Calculated properties

the C54 titanium disilicide(001) surface (6.3 Å film) was studied in GGA-PBEsol, where its calculated Eg equals 0.00 eV. In experiments on bulk TiSi2 (face-centred orthorhombic, Fddd), the band gap is 0 eV (a metal, no gap).
Within HSE03, the Pb2TeS(110) surface (space group No. 123) (9.4 Å film) is found to have a calculated Eg of 0.51 eV.
The (100) surface of YSc2In2N5 (space group C2/m) (4.7 Å film) was studied in r²SCAN, where its calculated Eg equals 0.00 eV.
WAu3 (space group No. 225) was studied in AM05, where its calculated Eg equals 0.00 eV.
A (010) slab of Nb2As3P (about 8 Å thick (on the ordered crystal's own axes), with Bi for the outermost As) was studied in GGA-PBEsol, where its calculated Eg equals 0.00 eV.
Within GGA-PBEsol, the (110) surface of RuAl2 (space group I4/mmm) (13.4 Å film) is found to have a calculated Eg of 0.00 eV. When bulk RuAl2 (Fddd) is measured, the band gap is 0.3 eV (polycrystal, 95% dense, Arrhenius fit of resistivity above 500 K).
the Al4GeO8(001) surface (space group No. 12) (15.1 Å film) was studied in HSE06@PBE, where its calculated Eg equals 3.95 eV.
MgZn4S5 (space group I-4) was studied in GGA-PBE, where its calculated Eg equals 2.46 eV.
CdBrI (space group No. 156) was studied in PBE+D3, where its calculated Eg equals 2.13 eV.
Within GGA-PBE, the (010) surface of CdHgZnTe3 (space group Imm2) (6.9 Å film) is found to have a calculated Eg of 1.14 eV.
HgZn3Se4 (space group No. 8) was studied in GGA-PBEsol, where its calculated Eg equals 0.45 eV.
Within r2SCAN+D3(BJ)-ATM, TaNbWSe4S2 (space group Cm) is found to have a calculated Eg of 0.00 eV.